MoRuN2 in P3m1, no. 156 by PET-OMat-S (machine-learned potential) → V/N 12.0 Å^3/atom
ordered GaTe0.5Se0.5, nanosheet by DFT-r2SCAN (remark: doubtful) → ionisation energy 5.39 eV
RbN2 in I4/mmm, -1.5% biaxial strain in the (100) plane by DFT-PBEsol → softest optical mode frequency at q = 0 (negative if unstable) 160.6 cm^-1
Al2CdSe2Te2 in Ama2, no. 40, C2-ordered, unlike-pair fraction 50% by DFT-PBEsol → computed band gap 0.58 eV
BaCaAu2Si2 in Pmm2 by DFT-PBEsol → ΔHf -0.60 eV per atom
Ta3Nb3Ru2C4 in P-3m1, +2% uniaxial strain along [1-100], other dimensions held by DFT-PBE → DOS near EF (about ±0.4 eV) 0.554 states/eV per atom, energy relative to the unstrained structure 6.741 meV/atom, uniaxial stress (tension positive) 8.318 GPa
ZrHf2SiO8 in Amm2, no. 38 by DFT (LDA) (remark: doubtful: it includes the strain energy of another functional's geometry) → ΔHf -3.43 eV per atom
Pb2CuH6 in I4/mmm by PET-OMAD-S (machine-learned potential) (remark: doubtful: it relaxed to a cell whose proportions differ from the given one's by over 8%) → bulk elastic modulus 65 GPa
NbZrWN3 in I4mm by MACE-MPA-0 (machine-learned potential) → bulk elastic modulus 335 GPa
Ge5Si7 in P3m1, no. 156, biaxial ε∥ = -0.5%, (10-10) plane by Tersoff (force field) → energy relative to the unstrained structure 0.613 meV/atom, avg. in-plane stress (+ = tension) -0.941 GPa
HfSi in Cmmm, no. 65 by DFT-r2SCAN → V/N 17.5 Å^3/atom [measured: HfSi (Pnma): volume 16.97 Å³/atom (diffraction)]
zinc-blende GaAs, biaxial ε∥ = +1.2%, (110) plane by DFT-PBE → energy relative to the unstrained structure 2.591 meV/atom, avg. in-plane stress (+ = tension) 1.515 GPa